Calculated properties

Compound  Symmetry  System  Theory  Remark  Computed VBM–CBM gap [eV]  observed
trigonal WSeTe  P-3m1, no. 164  2D form, layer number N = 1  rev-vdW-DF2  -  1.41  -
tetragonal ScSiGeNbO8  I-4m2, no. 119  -  DFT-PBEsol  -  3.13  -
tetragonal SnSi5  I-4m2, no. 119  -  optB88-vdW  -  0.35  -
trigonal K2PtSi2  P-3m1, no. 164  -  DFT-HSE06  doubtful: the step to a band edge, which was taken from another method's bands, may not hold here  0.18  -
WTiO4  Cmmm  (010) surface, 13.7 Å film  optB88-vdW  -  0.00  -
AlB3N4  -  2D form  HSE06@PBE  -  5.13  -
HfTaS2TeSe  -  2D form  DFT (LDA)  -  0.00  -
orthorhombic LaScAl2O6(100) slab  Imm2, no. 44  10.6 Å thick film  DFT-PBEsol  doubtful: the cells may differ in a second way, such as a distortion that only some of them made, so their differences needn't come from the stated change  3.52  -
wurtzite CdS  P63mc  -  AM05  -  1.22  band gap 2.42 eV (hexagonal)
zinc-blende GaN  F-43m  (110) surface, 11.1 Å film  PBEsol+D3(BJ)  -  1.65  bulk GaN (zincblende, F-43m): band gap 3.3 eV (0 K)
monoclinic ZrO2  P21/c  -  HSE06@PBE  -  5.56  band gap 5.5 eV
orthorhombic In2TaVO8  Amm2, no. 38  -  r²SCANh  -  4.60  -
Al4Te2SeS  -  2D form  HSE06@PBE  -  2.07  -
rhombohedral InAlO3  R3c, no. 161  -  AM05  -  2.23  -
trigonal YOF(0001) slab  -  18.8 Å thick film  DFT-PBE  -  4.59  bulk YOF (R-3m): band gap 7.2 eV (powder)
omega-Hf(0001) slab  -  7.1 Å thick film  DFT-PBE  -  0.00  bulk Hf (P63/mmc): band gap 0 eV (a metal, no gap)
rutile TiO2  P42/mnm  -  DFT-HSE06  -  3.26  band gap 3.0 eV (rutile, bulk)
cubic Zn4Se3S  P-43m, no. 215  -  DFT-PBEsol  -  1.19  -
AlB2P3  P3m1  (11-20) surface, 6.8 Å film  DFT-PBE  -  0.70  -
beta-MoNi4(001) slab  -  5.3 Å thick film  DFT (LDA)  -  0.00  bulk MoNi4 (I4/m): band gap 0 eV (metallic, no gap)
CuPt-ordered InAlP2  R3m  (11-20) surface, 8.1 Å film  DFT-r2SCAN  -  1.80  Al0.5In0.5P (alloy, F-43m): smallest direct gap 2.61 eV (film, 6e+17 carriers per cm³, p-type cladding layer in laser structure, photoreflectance)
tetragonal Sr3CaHg2Sn2  P-4m2, no. 115  -  HSE06@PBE  -  0.40  -
GeSb2S2Te2  R3m  sheet, 2 layers  DFT-r2SCAN  doubtful: so small a gap may close between the k-points  0.04  -
hexagonal NaSrP  P-62m, no. 189  -  PBE0@PBE  -  2.81  -
monoclinic In2SeS  Cm, no. 8  2D form, layer number N = 1  vdW-DF-cx  -  1.77  -
c-BAs  -  -  PBE+D3(BJ)  -  1.23  band gap 1.82 eV (cubic (zinc blende), single crystal, 300 K, UV-visible absorption)
GeSiO4  P21  (001) surface, 14.1 Å film  DFT-PBEsol  -  2.85  -
tetragonal Mg3Zn2O5(110) slab  I4/mmm, no. 139  6.4 Å thick film  DFT-PBEsol  -  2.18  -
TiPt  -  slab model of the (100) surface, with a thickness of about 9 Å  DFT-PBEsol  -  0.00  -
monoclinic Sn3S5Se  Cm, no. 8  -  HSE06@PBE  -  1.74  -
WMoTeSe3  -  2D form  rev-vdW-DF2  -  1.37  -
Al6WO12  R-3  -  HSE06@PBE  -  4.89  -